Calculated properties

Ta in Im-3m, -0.5% biaxial strain in the (111) plane
functional: GGA-PBEsol
electronic DOS in a window of about ±0.2 eV centered on the Fermi energy: 1.328 states/eV per atom
average Fermi velocity: 6.069 10⁵ m/s
directionally averaged bare plasma frequency: 9.141 eV
intraband plasma energy for polarisation parallel to the basal plane: 9.142 eV
Drude plasma energy ħω_p along the c axis: 9.140 eV
orientation-averaged ρλ product: 4.107 10⁻¹⁶ Ω m²
experiment: unstrained Ta (Im-3m): plasma energy = 6.2 eV, plasma energy = 7.2 eV (295 K, Drude fit)